Within r2SCAN+rVV10, C₁₇H₁₁NO (Pc) is found to have a V/N of 9.5 Å³/atom.
Hf₂FePtBi₂ (I4̄2d) was studied in r²SCAN, where its V/N equals 21.1 Å³/atom.
Within r²SCAN, AgSe (P1̄) is found to have a V/N of 23.3 Å³/atom.
La₂MgPt₃Zn₄ (P4̄m2) was studied in r²SCAN, where its V/N equals 19.7 Å³/atom.
La₂AuTe (R3̄m) was studied in r2SCAN+rVV10, where its V/N equals 32.1 Å³/atom.
Within r2SCAN+U, olivine MnFeSiO₄ is found to have a V/N of 11.4 Å³/atom.
Within r²SCAN, Ca₂GdO₃ (P3̄m1) is found to have a V/N of 14.0 Å³/atom.
Within r²SCAN, Sc₂NiB₆ (Pbam) is found to have a V/N of 9.2 Å³/atom.
Within r²SCAN, BaCaCuS₃ (C2/m) is found to have a V/N of 24.1 Å³/atom.
Ba₂LaCu₄O₈ (Cmmm) was studied in r²SCAN, where its V/N equals 13.9 Å³/atom.
WMoCo₆ (Pmm2) was studied in r²SCAN, where its V/N equals 11.6 Å³/atom.
Within r2SCAN+rVV10, PO2 (P21/m) is found to have a V/N of 12.1 Å³/atom.
Within r2SCAN+rVV10, Ta2NbSe4S2 (P3m1) is found to have a V/N of 22.1 Å³/atom.
Within r²SCAN, FePd₅Pt₆ (Immm) is found to have a V/N of 14.9 Å³/atom.
Within r²SCAN, MgFeGe4 (I4/mcm) is found to have a V/N of 16.4 Å³/atom.
Eu₃Ti₂O₅ (Immm) was studied in r2SCAN+U, where its V/N equals 14.3 Å³/atom.
Within r2SCAN+U+rVV10, NaPb2CrCl8 (P2/m) is found to have a V/N of 26.8 Å³/atom.
Within r2SCAN+U, FeW₃(PO₄)₆ (P1) is found to have a V/N of 13.7 Å³/atom.
Ta4NbMo3 (Pmmm) was studied in r²SCAN, where its V/N equals 17.0 Å³/atom.
CrCoNi2 (I-4m2) was studied in r²SCAN, where its V/N equals 11.0 Å³/atom.
VMnIr₂ (P4/mmm) was studied in r²SCAN, where its V/N equals 13.6 Å³/atom.
Within r²SCAN, MnFeSb (Pnma) is found to have a V/N of 17.8 Å³/atom.
Within r2SCAN+U, Ca₂V(PO₄)(P₂O₇) (P2₁/c) is found to have a V/N of 11.8 Å³/atom. In experiments on Ca2V(PO4)(P2O7) (P21/c), the volume is 11.74 Å³/atom (296 K, diffraction).
La8Bi5Sb (I-4) was studied in r2SCAN+rVV10, where its V/N equals 33.9 Å³/atom.
Within r²SCAN, Sc4ZrRh5 (P4/mmm) is found to have a V/N of 16.8 Å³/atom.
Within r²SCAN, NiRh2PtAl4 (R-3m) is found to have a V/N of 13.2 Å³/atom.
Ti₄Ni₁₅Cu (P4/mmm) was studied in r²SCAN, where its V/N equals 11.2 Å³/atom.
Ta₂FeGa₃ (P6₃/mmc) was studied in r²SCAN, where its V/N equals 14.6 Å³/atom.
Within r²SCAN, VWMo (C2/m) is found to have a V/N of 14.9 Å³/atom.
Within r²SCAN, Sr₃PrRhO₆ (R3̄c) is found to have a V/N of 14.8 Å³/atom.
Within r²SCAN, Sc₂Ga₂Te (R3̄m) is found to have a V/N of 21.4 Å³/atom.
Within r²SCAN, V5Se2S6 (C2/m) is found to have a V/N of 18.3 Å³/atom.